DFT results

Calculations on CdZnTe2 (I-42d) with HSE06 hybrid DFT yield a calculated least direct gap of 1.88 eV and a calculated band gap with spin-orbit coupling of 1.59 eV.
Calculations on I$_{3}$NbTe (010) (P2/c) with r2SCAN+rVV10 yield an ionization energy of 5.29 eV.
Calculations on Mg4SiAs (Cmmm) with Meep, on r2SCAN yield a wire-grid extinction ratio at 365 nm of 34.8 dB and a wire-grid transmittance at 365 nm of 64 %.
Calculations on MgAu2O4 (P21/c) with r2SCAN with the gap of HSE06, with independent particles yield a film's extinction coefficient k at 193 nm of 1.35 and a film's refractive index n at 193 nm of 1.71.
Calculations on CoMg$_{31}$O$_{32}$ (R$\bar{3}$m) with r2SCAN+U yield a bulk modulus of 168 GPa.
Calculations on K2SnNb3O9 (P3m1) with r2SCAN meta-GGA yield a spin polarisation of the current, negative for the minority spin of 0.00 %, a lowest plasma frequency of any direction of 2.97 eV, a highest plasma frequency of any direction of 3.18 eV, a resistivity times mean free path of 25.7 10⁻¹⁶ Ω m², a resistivity times mean free path, along the best axis of 24.9 10⁻¹⁶ Ω m² and a resistivity times mean free path, along the worst axis of 27.5 10⁻¹⁶ Ω m².
With r2SCAN+U, we obtain for CuMnO$_{7}$Pt$_{2}$ (P$\bar{1}$) a density of 8.98 g/cm³ and an energy above competing phases of 57 meV/atom.
Calculations on Bi$_{3}$LuSr$_{3}$ (R3c) with strained cells' levels (r2SCAN, without spin-orbit coupling) yield an electrons' deformation potential of 2.2 eV.
Calculations on Al$_{2}$O$_{6}$Sr$_{3}$ (100) (P2$_{1}$2$_{1}$2) with r2SCAN meta-GGA yield a surface energy of 0.99 J/m2.
Calculations on O$_{9}$Sn$_{3}$W$_{2}$ (P2$_{1}$/c) with DD-r2SCANH with spin-orbit coupling yield an excess of the least direct gap over the band gap by DD-r2SCANH of 0.04 eV.
Calculations on H$_{4}$Mg$_{3}$O$_{9}$Si$_{2}$ (P31m) with r2SCAN+rVV10 yield a volume of 9.8 Å³/atom. As measured, it has a volume of 9.89 Å³/atom (diffraction).
With r2SCAN+rVV10, we obtain for AlGe$_{2}$Ir$_{2}$ (P3m1) a density of 11.82 g/cm³, an energy above competing phases of 151 meV/atom, a cohesive energy of 5.83 eV/atom and a states at Fermi level of 0.21 per eV per atom.
With r2SCAN meta-GGA, we obtain for AlI$_{3}$La$_{2}$ (P$\bar{3}$m1) a density of 4.91 g/cm³, an energy above competing phases of 35 meV/atom, a cohesive energy of 3.91 eV/atom and a states at Fermi level of 0.56 per eV per atom.
Calculations on Al$_{2}$N$_{4}$SiZn (Pmc2$_{1}$) with r2SCAN meta-GGA yield a shear modulus of 130 GPa and a Young's modulus of 325 GPa.
Calculations on cubic HfMo$_{2}$O$_{8}$ (P2$_{1}$3) with r2SCAN+rVV10 yield a bulk modulus of 92 GPa.
With r2SCAN meta-GGA, we obtain for NOZr$_{3}$ (10$\bar{1}$1) (R$\bar{3}$) a surface energy of 1.88 J/m2.
Calculations on HfLuPt$_{2}$Sn$_{2}$ (112) (I$\bar{4}$2d) with r2SCAN meta-GGA yield a surface energy of 1.52 J/m2.
With r2SCAN+rVV10, we obtain for Cu2ZnGe5P8 (C2) a bulk modulus of 92 GPa.
With r2SCAN+rVV10, we obtain for the (211) surface of ZnTe2 (Pa-3) (remark: may be polar) a surface energy of 0.40 J/m2.
With Boltzmann transport with scattering in proportion to the density of states (r2SCAN's bands fitted to HSE06's, with spin-orbit coupling), we obtain for RuS$_{2}$ (Pnnm) (temperature: 600, bands: hse06, doping: 21) a Seebeck coefficient with 10²¹ electrons per cm³ at 600 K, with scattering in proportion to the density of states of -2 μV/K and a Seebeck coefficient with 10²¹ holes per cm³ at 600 K, with scattering in proportion to the density of states of 72 μV/K.
Calculations on Al$_{2}$C$_{3}$N$_{6}$ (R$\bar{3}$c) with r2SCAN, at 300 K with vibrations yield a volume at 300 K with vibrations by r2SCAN of 10.75 Å³ per atom.
With HSE06 hybrid DFT, we obtain for Li$_{2}$NaO$_{4}$P (Pmn2$_{1}$) a calculated least direct gap of 7.42 eV.
With HSE06 hybrid DFT, we obtain for Li2Ga2Nb2O9 (P-3c1) an energy of formation of -2.35 eV/atom.
With PBE0, we obtain for O$_{5}$SiSrTi (C2/c) a net moment of 0.00 μB/atom.